Computed values

Formula; Space group; Case; Theory; Calculated min. direct gap [eV]; experimental value
CsBa₂AsBr₂; P-6m2; -0.75% (0001) biaxial strain; HSE06 hybrid DFT; 1.504; -
In₄Al₂As₅Sb; Cm; +2% (100) biaxial strain; HSE06 hybrid DFT; 0.694; -
SnPtS₄; P-3m1; (0001) in-plane biaxial strain of +2%, no out-of-plane cell relaxation; GW (G₀W₀@PBE); 1.904; -
HfSnS2Se2; P3m1; on the lattice of TiSnS2Se2; DFT (PBE); 1.094; -
MgCd₂ZnTe₄; Cm; (001) in-plane biaxial strain of +2%, no out-of-plane cell relaxation; DFT (PBE); 0.826; -
W3MoS2Se6; Pm; -; HSE06@PBE; 1.586; -
MgZnO₂; Pmn2₁; -; GW (G₀W₀@PBE); 3.329; MgZnO2 (alloy, P63mc): band gap 4.5 eV (film)
PbSnS₂; -; 2D sheet, both in-plane lattice constants changed by +0.75%; DFT (PBE); 1.530; -